Calculated properties

B1WC gives Zn substituting for Ta (Zn_Ta) in ferroelectric lithium tantalate (1 out of 8) a calculated widest gap near the Fermi level of 2.540 eV, a calculated gap between filled and empty levels of 1.554 eV, a net spin moment of the cell of 3 μB and a largest spin moment on one atom of 0.706 μB. As measured, undoped LiTaO3 (R3c) has a band gap of 4.5 eV (UV absorption edge).
HSE06 predicts that MgCdZnS3(10-10) (P63mc) (6.9 Å thick film) has a mean distance to the nearest neighbour of 2.306 Å, a distance between the film's outermost nuclei of 6.482 Å and a shortest distance between two atoms of 2.150 Å.
HSE06 gives CaRhZn2 (Cmcm) a formation energy of -0.47 eV per atom.
HSE12 gives ZrTi4Ir(010) (C2/m) (9.0 Å thick film) a density of states within about 0.2 eV of the Fermi level of 0.497 states/eV per atom.
PBEsol gives a neutral vacant Cl site (Va_Cl) in a sheet of CuC4N2H4Cl2 (simulation box of 26 atoms) a calculated gap between filled and empty levels of 0.269 eV.
HSE06+D3 gives a 2D slab of ScPS4 (scandium thiophosphate) (P-1) (2 ML) a calculated band gap of 2.98 eV.
r²SCAN+rVV10 gives B substituting for Si in Cu2ZnSiSe4 (Pmn21) (1 in 4) a calculated widest gap near the Fermi level of 1.104 eV and a calculated gap between filled and empty levels of 0.000 eV. When Cu2ZnSiSe4 (Pmn21) is measured, the band gap is 2.35 eV (roughly, a direct gap, at room temperature, by electrolyte electroreflectance, on a single crystal).
rev-vdW-DF2 gives WAl(101) (P4/nmm) (11.3 Å thick film) a density of states within about 0.2 eV of the Fermi level of 0.467 states/eV per atom.
HSE06 predicts that the (100) surface of V8Au (I4/mmm) (13.3 Å film) (remark: doubtful: a missing or small moment may come from starting with too little spin, or none) has a density of states within about 0.2 eV of the Fermi level of 0.872 states/eV per atom.
r2SCAN gives a neutral vacant Br site (Va_Br) in KIBr2 (R-3m) (simulation box of 28 atoms) a largest shift of a host atom of 1.272 Å.
PBEsol gives a film, in (10-10) orientation, of Sc3IrGa2Al3 (slab thickness of about 12 Å, indexed in the ordered cell, Ga atoms nearest the surface replaced with Sn) a work function of 3.73 eV.
HSE06 predicts that Mg2SeTe(11-20) (R3m) (15.3 Å thick film) has an ionization potential of 6.24 eV.
r2SCAN predicts that Al substituting for Ga (Al_Ga) (next to 4 Co and 4 Fe) in FeCo3Ga4 (P4/mmm) (x_Al = 12.5%) (remark: doubtful: the cells may be in different spin or electronic states, so their differences needn't come from the stated change) has a lattice constant a of 2.897 Å, a lattice constant c of 11.29 Å, a mean distance from the doped site to its 8 nearest neighbours of 2.500 Å and a change in volume per atom of -1.000 %.
PBEsol+DMFT predicts that neutral antisite Pt on the Pd sublattice (Pt_Pd) in MnPt4PdAs (P4/mmm) (simulation box of 28 atoms) has a largest lasting moment of a d shell in the paramagnet of 4.140 μB and a largest instantaneous moment of a d shell of 4.219 μB.
HSE06 gives Pb substituting for In (Pb_In) in InAlS2 (Pnma) (x_Pb = 6.25%) a calculated widest gap near the Fermi level of 1.086 eV and a calculated gap between filled and empty levels of 0.000 eV.
r2SCAN predicts that TiSiNbGe3(100) (C2) (4.3 Å thick film) has a work function of 4.46 eV.
HISS predicts that a neutral Zn-on-Ni antisite (site 2 of 2) in Ni6ZnSn (P-6m2) (24-atom cell) (remark: doubtful) has a spin polarisation near the Fermi level of -8.91 % and a net spin moment of the cell of 10.03 μB.
MS0 predicts that Sc substituting for Hf (Sc_Hf) in CsRbAg2HfSe4 (P2) (1 out of 4) has a calculated widest gap near the Fermi level of 2.084 eV and a calculated gap between filled and empty levels of 0.000 eV.
r²SCAN+SOC predicts that RbNaZnS2(100) (C2/c) (10.1 Å thick film) (remark: doubtful: it includes the strain energy of another functional's geometry) has a surface energy of 0.55 J/m².
PBE0-1/3 gives a neutral vacant F site (Va_F) (site 1 of 6) in BaRh2F12 (P-1) (simulation box of 30 atoms) (remark: doubtful) a calculated widest gap near the Fermi level of 3.106 eV.
non-SCC DFTB (tight binding) predicts that the (010) surface plane of SiC (silicon carbide) (Amm2) (12.6 Å thick film) has a surface energy of 2.05 J/m². In the lab, SiC (phase not stated) shows a mean surface energy of 2.8 J/m² (ceramic).
HSE06 gives C substituting for S (C_S) in SnS2 (tin disulfide) (I41/amd) (1 out of 16) a calculated widest gap near the Fermi level of 1.275 eV and a calculated gap between filled and empty levels of 1.275 eV. Measurements on undoped SnS2 (P-3m1) find a band gap of 2.2 eV (298 K, direct).
PBEsol predicts that Nb substituting for Hf (Nb_Hf) (12-fold site) in Hf6GeAs2 (P31m) (1 out of 18) has a density of states within about 0.4 eV of the Fermi level of 0.543 states/eV per atom.
optB86b-vdW predicts that neutral antisite Mg on the Nb sublattice (Mg_Nb) (site 1 of 2) in MgZrNb2O8 (C2) (simulation box of 24 atoms) has a net spin moment of the cell of 2.999 μB and a largest spin moment on one atom of 0.566 μB.
PBEsol predicts that Ni3CuSn3 (Cm) has a density of states within about 0.2 eV of the Fermi level of 0.525 states/eV per atom, a shear modulus (Hill average) of 38.87 GPa, a Young's modulus (Hill average) of 105.0 GPa, a Poisson's ratio (Hill average) of 0.351, a longitudinal speed of sound in a polycrystal of 4.382 km/s and a transverse speed of sound in a polycrystal of 2.102 km/s.
HSE06 gives Cu2Al3 (P-3m1) a density of states within about 0.4 eV of the Fermi level of 0.208 states/eV per atom.
r2SCAN predicts that CaAuBi (Cmc21) has a lattice constant a of 4.806 Å, a lattice constant b of 8.324 Å and a lattice constant c of 7.854 Å.
r²SCAN+rVV10 predicts that ZrNi3Zn2(10-10) (P-3m1) (3.6 Å thick film) has a surface energy of 2.09 J/m².
BEEF-vdW gives CoCu2Al (C2/m) (remark: doubtful: it includes the strain energy of another functional's geometry) a formation energy of -0.11 eV per atom.
TM predicts that the (11-20) surface of SrNiCu2 (R-3m) (8.2 Å film) has a density of states within about 0.2 eV of the Fermi level of 0.523 states/eV per atom.
r2SCAN gives Hf3NbMo2N6 (R3) a density of states within about 0.4 eV of the Fermi level of 0.271 states/eV per atom.
N12 predicts that Pt3Ir2Co (Cmmm) has a net magnetic moment of 0.41 μB per atom.